Calculated properties

Q: What does r2SCAN meta-GGA give for a neutral Ge-on-Pd antisite defect (site 1 of 2) in PdNiGeSi (space group Pm) (32-site supercell, all Δμ = 0 relative to the elemental phases) (remark: doubtful: it includes the strain energy of another functional's geometry)?
A: The formation energy is 3.07 eV.

Task: estimate the GGA-PBEsol result for Co at the Li position in cubic caesium lithium molybdate (on 1 of 4 sublattice sites).
Answer: substitution energy 4.40 eV

Task: estimate the optB86b-vdW result for germanium-IV.
Answer: density of states within about 0.2 eV of the Fermi level 0.207 states/eV per atom

Measurements on CuInS2 (I-42d) find a volume of 21.22 Å³/atom (diffraction).
Q: What does GGA-PBE give for chalcopyrite copper indium disulfide (space group I4̄2d)?
A: The volume is 21.9 Å³/atom.

Q: What does GGA-PBEsol give for Cu₃Ni₃Se₅S (space group P3m1)?
A: The density of states within about 0.4 eV of the Fermi level is 0.546 states/eV per atom and the energy of mixing from CuNiS2 and CuNiSe2 in the P3m1 structure is -0.447 meV/atom.

Task: estimate the PBE+D2 result for indium gallium aluminum phosphide (In₃Ga₂AlP₆) (space group Pm) (remark: doubtful: it includes the strain energy of another functional's geometry).
Answer: formation energy -0.24 eV/atom

Q: What does DFT-LDA give for δ-Al₃Ni₂ (space group P3̄m1)?
A: The density of states within about 0.2 eV of the Fermi level is 0.259 states/eV per atom.

Experimentally, bulk GaN (zincblende, F-43m) has a band gap of 3.23 eV (298 K).
Task: estimate the vdW-DF result for the (110) surface of zinc-blende GaN (space group F-43m) (8.0 Å film).
Answer: calculated smallest direct gap 1.598 eV